zirconium silicate (I4_1/amd) by a learned potential, quasi-harmonic to first order, on a structure that the potential relaxed and DFT didn't → average linear thermal expansion coefficient at 300 K (machine-learning potential) 2.5 ppm/°C, average linear CTE (300–1000 K, MLIP) 3.6 ppm/°C, thermodynamic Grüneisen parameter at 300 K computed with a machine-learned interatomic potential 0.68, constant-volume temperature derivative of pressure at 300 K from a machine-learned force field 1.71 MPa/K, linear thermal expansion coefficient along the a axis at 300 K from a machine-learning potential 1.7 ppm/°C, linear thermal expansion coefficient along the b axis at 300 K from a machine-learned potential 1.7 ppm/°C [lab value: linear thermal expansion coefficient = 4.5 10⁻⁶/K (zircon, 298 to 1273 K, mean), Grüneisen parameter = 0.89 (zircon, from thermal expansion, bulk modulus and specific heat, from elastic constants), linear thermal expansion coefficient = 3.7 10⁻⁶/K (zircon, single crystal, in the basal plane)]
barium magnesium tungstate (Fm-3m) by a learned potential, quasi-harmonic to first order, on a structure that the potential relaxed and DFT didn't → average linear thermal expansion coefficient at 300 K (machine-learning potential) 9.9 ppm/°C, average linear CTE (300–1000 K, MLIP) 11.2 ppm/°C, thermodynamic Grüneisen parameter at 300 K computed with a machine-learned interatomic potential 1.64, constant-volume temperature derivative of pressure at 300 K from a machine-learned force field 4.09 MPa/K, linear thermal expansion coefficient along the a axis at 300 K from a machine-learning potential 9.9 ppm/°C, linear thermal expansion coefficient along the b axis at 300 K from a machine-learned potential 9.9 ppm/°C [lab value: linear thermal expansion coefficient = 11.9 10⁻⁶/K (298 to 1473 K, high-temperature X-ray diffraction), linear thermal expansion coefficient = 12 10⁻⁶/K (cubic perovskite, 298 to 1473 K)]
sodium orthogermanate (P-1) by a learned potential, quasi-harmonic to first order, on a structure that the potential relaxed and DFT didn't → average linear thermal expansion coefficient at 300 K (machine-learning potential) 16.7 ppm/°C, average linear CTE (300–1000 K, MLIP) 18.6 ppm/°C, thermodynamic Grüneisen parameter at 300 K computed with a machine-learned interatomic potential 1.16, constant-volume temperature derivative of pressure at 300 K from a machine-learned force field 2.89 MPa/K
zirconium digermanide (Cmcm) by a learned potential, quasi-harmonic to first order, on a structure that the potential relaxed and DFT didn't → average linear thermal expansion coefficient at 300 K (machine-learning potential) 9.8 ppm/°C, average linear CTE (300–1000 K, MLIP) 10.2 ppm/°C, thermodynamic Grüneisen parameter at 300 K computed with a machine-learned interatomic potential 1.57, constant-volume temperature derivative of pressure at 300 K from a machine-learned force field 3.42 MPa/K, linear thermal expansion coefficient along the a axis at 300 K from a machine-learning potential 11.5 ppm/°C, linear thermal expansion coefficient along the b axis at 300 K from a machine-learned potential 6.6 ppm/°C
Co4FeGa (P3m1) by a learned potential, quasi-harmonic to first order, on a structure that the potential relaxed and DFT didn't → average linear thermal expansion coefficient at 300 K (machine-learning potential) 10.4 ppm/°C, average linear CTE (300–1000 K, MLIP) 11.1 ppm/°C, thermodynamic Grüneisen parameter at 300 K computed with a machine-learned interatomic potential 1.70, constant-volume temperature derivative of pressure at 300 K from a machine-learned force field 5.67 MPa/K, linear thermal expansion coefficient along the a axis at 300 K from a machine-learning potential 10.3 ppm/°C, linear thermal expansion coefficient along the b axis at 300 K from a machine-learned potential 10.3 ppm/°C
Pt5HgP (P4/mmm) by a learned potential, quasi-harmonic to first order, on a structure that the potential relaxed and DFT didn't → average linear thermal expansion coefficient at 300 K (machine-learning potential) 9.8 ppm/°C, average linear CTE (300–1000 K, MLIP) 10.1 ppm/°C, thermodynamic Grüneisen parameter at 300 K computed with a machine-learned interatomic potential 2.66, constant-volume temperature derivative of pressure at 300 K from a machine-learned force field 6.78 MPa/K, linear thermal expansion coefficient along the a axis at 300 K from a machine-learning potential 9.8 ppm/°C, linear thermal expansion coefficient along the b axis at 300 K from a machine-learned potential 9.8 ppm/°C
orthorhombic zinc silicon nitride (Pna2_1) by a learned potential, quasi-harmonic to first order, on a structure that the potential relaxed and DFT didn't → average linear thermal expansion coefficient at 300 K (machine-learning potential) 3.9 ppm/°C, average linear CTE (300–1000 K, MLIP) 5.5 ppm/°C, thermodynamic Grüneisen parameter at 300 K computed with a machine-learned interatomic potential 0.97, constant-volume temperature derivative of pressure at 300 K from a machine-learned force field 2.45 MPa/K, linear thermal expansion coefficient along the a axis at 300 K from a machine-learning potential 3.2 ppm/°C, linear thermal expansion coefficient along the b axis at 300 K from a machine-learned potential 5.2 ppm/°C
B4CoDy (Pbam) by a learned potential, quasi-harmonic to first order, on a structure that the potential relaxed and DFT didn't → average linear thermal expansion coefficient at 300 K (machine-learning potential) 6.7 ppm/°C, average linear CTE (300–1000 K, MLIP) 8.6 ppm/°C, thermodynamic Grüneisen parameter at 300 K computed with a machine-learned interatomic potential 1.41, constant-volume temperature derivative of pressure at 300 K from a machine-learned force field 4.09 MPa/K, linear thermal expansion coefficient along the a axis at 300 K from a machine-learning potential 4.7 ppm/°C, linear thermal expansion coefficient along the b axis at 300 K from a machine-learned potential 4.7 ppm/°C